compound	symmetry	system	theory	remark	result	measured
polar Pca2₁ Hf0.5Zr0.5O2 containing Mn on 9.38% of cation sites together with compensating O-site vacancies on 4.69% of O sites	-	fully relaxed, single Zr15Hf14Mn3O61 SQS	DFT (r2SCAN)	not checked against measurements	a-axis lattice parameter 5.230 Å; b-axis lattice parameter 5.060 Å; c lattice parameter 5.091 Å	-
polar Pca2₁ ZrO2 containing Ga on 6.25% of cation sites together with compensating O-site vacancies on 1.56% of O sites	-	(111) film, +2% biaxial strain, one Zr30Ga2O63 SQS	DFT (LDA)	not checked against measurements	a-axis lattice parameter 5.243 Å; b-axis lattice parameter 5.038 Å; c lattice parameter 5.049 Å	-
zb-GaN supercell with Be substituted at 12.5% of the cation positions and 4.17% of the N positions emptied to compensate	-	fully relaxed, single Ga42Be6N46 SQS	DFT-PBEsol	not checked against measurements	a-axis lattice parameter 4.457 Å	-
ZnO (wurtzite), Si content 2.08% of cation sites, compensating cation vacancies 2.08% of cation sites	-	fully relaxed, single Zn46SiO48 SQS	DFT-PBEsol	not checked against measurements	a-axis lattice parameter 3.228 Å; c lattice parameter 5.201 Å	-
Ruddlesden-Popper Sr2TiO4	-	(001) film at +1% biaxial strain, space group I4/mmm, the ideal Ruddlesden-Popper cell's axes a ≤ b	DFT-PBEsol	not checked against measurements	cell length a 3.911 Å; unit cell parameter b 3.911 Å; unit cell parameter c 12.416 Å; unit-cell volume per formula unit (V/Z) 94.95 Å³; average cation–anion–cation bond angle between linked octahedra 180.0 degrees	-
MgZr2	R-3m	-	DFT (r2SCAN)	-	lattice parameter a (hexagonal setting) 3.236 Å; c-axis length of the hexagonal unit cell 23.329 Å	-
polar orthorhombic (Pca21) ZrO2 with Ce on 12.5% of the cation sites	-	(001) film at 0% biaxial strain, one quasi-random Zr28Ce4O64 cell	DFT (LDA)	not checked against measurements	a-axis lattice parameter 5.243 Å; b-axis lattice parameter 5.068 Å; c lattice parameter 5.092 Å	-
Y3Rh3Ga8	Immm	axes a < b < c	DFT (r2SCAN)	-	a-axis length 4.170 Å; unit-cell parameter b 9.732 Å; unit-cell parameter c 12.302 Å	-
AlN (wurtzite), Zn content 8.33% and Ti content 8.33% of cation sites	-	(0001) film, -1% biaxial strain, one Al40Zn4Ti4N48 SQS	r2SCAN+rVV10	not checked against measurements	a-axis lattice parameter 3.106 Å; c lattice parameter 5.022 Å	-
cubic zinc-blende Al0.83Sc0.17N with 33.3% of the cations substituted by Ga	-	fully relaxed, single Al24Ga16Sc8N48 SQS	DFT-PBEsol	-	a-axis lattice parameter 4.495 Å	-
layered hexagonal GaN alloyed with B (16.7% of the cation sublattice), flat layers imposed	-	Ga40B8N48 SQS supercell, one configuration, coherent with wurtzite (0001) at -1% biaxial strain	DFT (r2SCAN)	not checked against measurements	a-axis lattice parameter 3.046 Å; c lattice parameter 5.605 Å	-
anatase-phase TiO2 in which 2 Sc and 2 Sb replace Ti atoms in a cell of 8 formula units	-	lowest in energy of the arrangements tried, cell shape and volume relaxed, space group P2221, parent anatase cell axes with a ≤ b	DFT (LDA)	not checked against measurements	cell length a 3.815 Å; unit cell parameter b 3.815 Å; unit cell parameter c 9.912 Å; unit-cell volume per formula unit (V/Z) 36.06 Å³; maximum angular distortion of the unit cell from 90° 0.1 degrees	-
zinc blende GaN with Mg on 8.33% of the cation sites and Si on 8.33% of the cation sites	-	stress-free, one quasi-random Ga40Mg4Si4N48 cell	r2SCAN+rVV10	not checked against measurements	a-axis lattice parameter 4.475 Å	-
YNi2Ge2	I4/mmm	-	DFT (r2SCAN)	-	a-axis length 4.0383 Å; unit-cell parameter c 9.7522 Å	a = 4.043, c = 9.763 Å (CeAl2Ga2 type)
V2Al5Ge5	Cmcm	axes a < c < b	DFT (r2SCAN)	-	a-axis length 5.375 Å; unit-cell parameter b 12.847 Å; unit-cell parameter c 11.379 Å	a = 5.407, b = 12.978, c = 11.362 Å (293 K, diffraction, on the paper's own axes)
Ca/Ti co-doped zinc-blende GaN (16.7% Ca and 16.7% Ti, as fractions of cation sites)	-	fully relaxed, single Ga32Ca8Ti8N48 SQS	r2SCAN+rVV10	not checked against measurements	a-axis lattice parameter 4.626 Å	-
layered hexagonal ZnO alloyed with Mg (66.7% of the cation sublattice), flat layers imposed	-	Mg32Zn16O48 SQS supercell, one configuration, coherent with wurtzite (0001) at -1% biaxial strain	DFT-PBEsol	not checked against measurements	a-axis lattice parameter 3.234 Å; c lattice parameter 4.585 Å	-
anatase TiO2 with 1 Sc for Ti and 1 interstitial H in 8 formula units	-	lowest arrangement found, stress-free, space group Cm, the ideal anatase cell's axes a ≤ b	DFT (LDA)	not checked against measurements	cell length a 3.756 Å; unit cell parameter b 3.769 Å; unit cell parameter c 9.594 Å; unit-cell volume per formula unit (V/Z) 33.95 Å³; maximum angular distortion of the unit cell from 90° 0.1 degrees	-
wurtzite Al0.75Sc0.25N with C on 2.08% of the anion sites and O on 2.08% of the anion sites	-	stress-free, one quasi-random Al36Sc12CN46O cell	r2SCAN+rVV10	not checked against measurements	a-axis lattice parameter 3.229 Å; c lattice parameter 4.971 Å	-
polar orthorhombic (Pca21) Hf0.5Zr0.5O2 with Mg on 3.12% of the cation sites and compensating vacancies on 1.56% of the O sites	-	(111) film at -2% biaxial strain, one quasi-random Zr16Hf15MgO63 cell	DFT-PBEsol	not checked against measurements	a-axis lattice parameter 5.189 Å; b-axis lattice parameter 5.008 Å; c lattice parameter 5.036 Å	-
Ti2Rh	I4/mmm	-	RPBE	-	a-axis length 3.091 Å; unit-cell parameter c 9.931 Å	a = 3.078, c = 9.882 Å (MoSi2 type)
perovskite-structured SrTiO3	-	coherently strained (001) film, biaxial ε_∥ = -3%, I4cm symmetry, referred to pseudocubic axes with b ≥ a	DFT-PBEsol	not checked against measurements	cell length a 3.776 Å; unit cell parameter b 3.776 Å; unit cell parameter c 4.033 Å; unit-cell volume per formula unit (V/Z) 57.50 Å³; average cation–anion–cation bond angle between linked octahedra 167.0 degrees	-
perovskite SrTiO3 with 1 Sr replaced by Zn in a supercell of 8 formula units	-	stress-free, space group Amm2, pseudocubic axes a ≤ b ≤ c	r2SCAN+rVV10	not checked against measurements	cell length a 3.841 Å; unit cell parameter b 3.926 Å; unit cell parameter c 3.926 Å; unit-cell volume per formula unit (V/Z) 59.20 Å³; average cation–anion–cation bond angle between linked octahedra 165.3 degrees; maximum angular distortion of the unit cell from 90° 0.8 degrees	-
Sc3Ni2Si3	Cmcm	a is the shortest and c the longest lattice vector	DFT (r2SCAN)	-	a-axis length 3.966 Å; unit-cell parameter b 9.631 Å; unit-cell parameter c 13.075 Å	a = 3.981, b = 9.688, c = 13.111 Å (diffraction, on the paper's own axes)